Task: estimate the PBE result for ordered Ge0.5Si0.5O2(100) surface (Pmn2_1, orthorhombic) (film thickness 5.6 Å).
Answer: calculated electronic band gap 2.88 eV

Q: What does r2SCAN+D3(BJ)-ATM give for TiVO4 (P-421m)?
A: The calculated electronic band gap is 0.00 eV.

Task: estimate the PBE+D3(BJ) result for TaMoAs2I2 (Cm, monoclinic).
Answer: calculated electronic band gap 0.00 eV

Q: What does HSE06 give for As2Sb2SeTe5 (Pm) (remark: doubtful: the step to a band edge, which was taken from another method's bands, may not hold here)?
A: The calculated electronic band gap is 0.39 eV.

Q: What does HSE06@PBE give for thortveitite-type indium pyrosilicate?
A: The calculated electronic band gap is 4.70 eV.

Task: estimate the WC result for AuCuSn2 (P-3m1, trigonal).
Answer: calculated electronic band gap 0.00 eV

Task: estimate the PBE0@PBE result for Sr3P4(010) surface (Fdd2, orthorhombic) (film thickness 12.9 Å).
Answer: calculated electronic band gap 2.23 eV

Q: What does HSE06 give for ordered Ge1.5Sn0.5SiN4 (Pm, monoclinic)?
A: The calculated electronic band gap is 3.62 eV.

In the lab, bulk TiO2 (rutile, P42/mnm) shows a band gap of 3.0 eV (bulk).
Task: estimate the PBE0+D3(BJ)-ATM result for the (110) surface of rutile TiO2 (P42/mnm) (6.5 Å film).
Answer: calculated electronic band gap 4.79 eV

Task: estimate the PBEsol result for PtNiGe2(010) surface (P2_1/c, monoclinic) (film thickness 14.8 Å).
Answer: calculated electronic band gap 0.00 eV

As measured, bulk LaCuSb2 (P4/nmm) has a band gap of 0 eV (a metal, no gap).
Q: What does PBE+D3 give for the (100) surface of LaCuSb2 (P4/nmm) (4.3 Å film)?
A: The calculated electronic band gap is 0.00 eV.

Task: estimate the HSE06 result for a sheet of ScGe2SbSe5 (P3m1) (2 layers) (remark: doubtful: the step to a band edge, which was taken from another method's bands, may not hold here).
Answer: calculated electronic band gap 0.00 eV

Experiment gives bulk MgCu2O3 (Pmmn) a band gap of 1.0 eV.
Task: estimate the PBEsol result for MgCu2O3(100) surface (Pmmn, orthorhombic) (film thickness 4.0 Å).
Answer: calculated electronic band gap 0.22 eV

Q: What does PBE+U give for BaPbTi2O6 (Pmm2, orthorhombic)?
A: The calculated electronic band gap is 2.39 eV.

When Mg0.5Zn0.5O (alloy) is measured, the band gap is 4.5 eV (film, metastable solid solution).
Q: What does PBEsol give for ordered Mg0.5Zn0.5O(11-20) surface (P3m1, trigonal) (film thickness 6.5 Å)?
A: The calculated electronic band gap is 2.22 eV.

Task: estimate the HSE06 result for B2NP (P3m1, trigonal).
Answer: calculated electronic band gap 1.21 eV

Task: estimate the r2SCAN+rVV10 result for LiAgMgC2O6 (P1, triclinic).
Answer: calculated electronic band gap 2.89 eV

Experiment gives SrTiO3 (perovskite) a band gap of 3.2 eV (n-type anode, band-gap light photon energy).
Task: estimate the HSE06 result for strontium titanium trioxide (SrTiO3) (R3m, rhombohedral).
Answer: calculated electronic band gap 3.58 eV

Task: estimate the r²SCAN result for Fe2Ni(110) surface (Cmme, orthorhombic) (film thickness 4.6 Å).
Answer: calculated electronic band gap 0.00 eV

Q: What does PW91 give for the (11-20) surface of hexagonal-diamond Ge (P63/mmc) (4.0 Å film, hydrogen-capped)?
A: The calculated electronic band gap is 2.77 eV.

Experimentally, PtSe2 (layered 1T, P-3m1) has a band gap of 0.6 eV (few layers, 2 layers, scanning tunneling spectroscopy).
Task: estimate the LDA result for an ultrathin sheet of 1T-platinum(IV) selenide (P-3m1, trigonal) (1 ML).
Answer: calculated electronic band gap 1.29 eV

As measured, YIn3 (Pm-3m) has a band gap of 0 eV (L1_2, a metal, no gap).
Q: What does optB88-vdW give for L12 YIn3?
A: The calculated electronic band gap is 0.00 eV.

Q: What does HSE06@PBE give for the (001) surface of scheelite-type BaWO4 (I41/a) (12.9 Å film)?
A: The calculated electronic band gap is 6.29 eV.

In the lab, bulk RhTe2 (Pa-3) shows a band gap of 0 eV (a metal, no gap).
Q: What does rVV10 give for pyrite-type rhodium ditelluride(001) surface (film thickness 12.9 Å)?
A: The calculated electronic band gap is 0.00 eV.